Calculated properties

boron nitride (F-43m) | PBE+D3(BJ) | theoretical smallest direct gap 8.873 eV; vs measured: BN (hexagonal (h-BN), P63/mmc): smallest direct gap 6.4 eV (film, 300 K, photocurrent spectroscopy)
cubic lithium sulphide | LDA | theoretical smallest direct gap 4.413 eV
Mo3WO12 (Pm), biaxial ε∥ = +1.2%, (001) plane | B3LYP | theoretical smallest direct gap 4.108 eV
rock-salt caesium iodide, biaxial ε∥ = -1.5%, (001) plane | r²SCAN | theoretical smallest direct gap 4.507 eV; vs measured: unstrained CsI (Pm-3m): band gap 6.0 eV